Nb7Ge [I4/mmm, No. 139] (uniaxial [110] strain of +1.5%) was studied in PET-OMat-S (machine-learned potential), where its volume equals 18 Å³ per atom.

Cr3FeS4 [I-42m] (on the lattice of Cu3FeS4) was studied in DFT-PBEsol (remark: doubtful), where its magnetic moment equals 0.9 μB per atom.

Within rSCAN, Cu7Sn [Fm-3m] is found to have a density of states within about 0.2 eV of the Fermi level of 0.280 states/eV per atom.

Within vdW-DF2, C10H16N2S2 [P-1, No. 2] (1 GPa) (remark: doubtful) is found to have an electron effective mass of 1.42 electron masses.

Pd2NiIn [P4/mmm, No. 123] was studied in DFT (LDA), where its formation energy equals -0.3 eV per atom.

HfVF6 [Fm-3m, No. 225] was studied in DFT (r2SCAN), where its bulk modulus equals 87 GPa.

Cr2FeN [P6_3/mmc, No. 194] was studied in hybrid DFT (HSE06), where its density of states within about 0.2 eV of the Fermi level equals 0.561 states/eV per atom.

TeSO4 [C2/c] (at 8 GPa) was studied in HSE06+BSE, where its binding energy of the lowest direct exciton equals 1.161 eV, its energy of the lowest bright exciton equals 2.774 eV and its refractive index at 589 nm with excitons equals 2.293.

PdO2F5 [P1, No. 1] was studied in optB88-vdW, where its density of states within about 0.2 eV of the Fermi level equals 0.680 states/eV per atom.

Ca2RuAu3O6 [C2/m, No. 12] was studied in DFT-PBEsol, where its density of states within about 0.4 eV of the Fermi level equals 0.413 states/eV per atom, its spin polarisation near the Fermi level equals 12.28 % and its largest spin moment on one atom equals 1.122 μB.

high tridymite (SiO2) (shear strain of +0.75% between the [11-20] and [0001] directions) was studied in BKS (force field), where its energy relative to the unstrained cell equals 0.139 meV/atom and its shear stress equals 0.352 GPa.

CO [Pnma, No. 62] was studied in mBJ, where its electron effective mass equals 2.10 electron masses.

Within HSE03+SOC, SnSTe [P21/m] is found to have a density of states within about 0.2 eV of the Fermi level of 0.114 states/eV per atom.

Au2CuIn [Fm-3m, No. 225] was studied in hybrid DFT (HSE06) (remark: doubtful: it includes the strain energy of another functional's geometry), where its energy relative to the Pmmn structure equals 10.35 meV/atom.

Within DFT (r2SCAN), Ti2MnRh2CuGa2 [P-4m2, No. 115] is found to have a lattice constant a of 4.212 Å, a lattice constant c of 6.065 Å, a density of 8.633 g/cm³ and a mean distance to the nearest neighbour of 2.576 Å.

Within DFT-PBEsol, Cr2Ta2C3 [C2/m, No. 12] is found to have a lowest optical phonon at the zone centre (negative if imaginary) of 134.0 cm⁻¹.

Within SevenNet-0 (machine-learned potential), TaRuPd4 [F-43m, No. 216] (remark: without LO-TO splitting) is found to have a highest zone-center phonon of 377 cm⁻¹.

Within EAM (force field), TiTa7 [P4/mmm, No. 123] is found to have a volume of 18 Å³ per atom.

Ag3Cu2NiIn2 [R3m] (at 20 GPa) was studied in DFT (r2SCAN), where its change in volume equals -11.81 %.

CaBAsO5 [P3_121, No. 152] was studied in HSE12s, where its calculated smallest direct gap equals 5.679 eV.

Within hybrid DFT (HSE06), Nb3Ru4Al [R-3m, No. 166] (keeping the Nb3Ru4In lattice) (remark: doubtful: the average over energy may be far from the value at the Fermi level itself, and can even change the other way) is found to have a density of states within about 0.2 eV of the Fermi level of 0.603 states/eV per atom.

Within GW (G0W0 from r²SCAN), an isolated sheet of ordered SnSe0.5Te0.5 is found to have a calculated smallest direct gap of 0.963 eV.

BaMnO3 [P-3m1, No. 164] was studied in DFT (r2SCAN) (remark: not the ground state), where its volume equals 13 Å³ per atom. When BaMnO3 (P63/mmc) is measured, the volume is 13.54 Å³/atom (diffraction).

Within SevenNet-l3i5 (machine-learned potential), CaSn2O5 [C2/c, No. 15] is found to have a lowest optical phonon at the zone centre (negative if imaginary) of -59.32 cm⁻¹.

W3CrO12 [Cm, No. 8] (10 GPa) was studied in rev-vdW-DF2, where its volume equals 13 Å³ per atom.

HfZrIr2Co2In2 [P-4m2, No. 115] ((001) biaxial strain, ε∥ = -2.4%, ε⊥ = 0) was studied in HSE03, where its density of states within about 0.2 eV of the Fermi level equals 0.258 states/eV per atom, its spin polarisation near the Fermi level equals 85.30 % and its largest spin moment on one atom equals 1.568 μB.

C4H20B4Cl2N2O6 [P-1, No. 2] (3 GPa) was studied in r²SCAN+D3(BJ), where its bulk modulus equals 33 GPa.

Hg3ZnSe2Te2 [R3m, No. 160] was studied in DFT (r2SCAN), where its lattice constant a equals 4.422 Å, its lattice constant c equals 43.68 Å, its density equals 7.274 g/cm³ and its mean distance to the nearest neighbour equals 2.670 Å.

TiV3W8 [P-4m2] was studied in MN15-L (remark: doubtful), where its density of states within about 0.4 eV of the Fermi level equals 0.829 states/eV per atom, its spin polarisation near the Fermi level equals 38.57 % and its largest spin moment on one atom equals 1.615 μB.

Sc3RhCo2 [I4/mmm] (at 4.5 GPa) was studied in DFT (r2SCAN), where its lattice constant a equals 4.434 Å, its lattice constant c equals 18.82 Å, its density equals 6.386 g/cm³, its mean distance to the nearest neighbour equals 2.708 Å, its shortest distance from Co to its first shell of neighbours equals 2.696 Å and its longest distance from Co to its first shell of neighbours equals 2.727 Å.

ilmenite NiTiO3 [R-3, No. 148] (4 GPa) was studied in WC, where its largest spin moment on one atom equals 1.518 μB. Measurements on NiTiO3 (R-3) at ambient pressure find an ordered moment of 2.25 μB (powder, for Ni, neutron diffraction).

Within DFT (r2SCAN), rock-salt TaC [Fm-3m] (-0.8% uniaxial strain along [110]) is found to have a calculated band gap of 0.0 eV.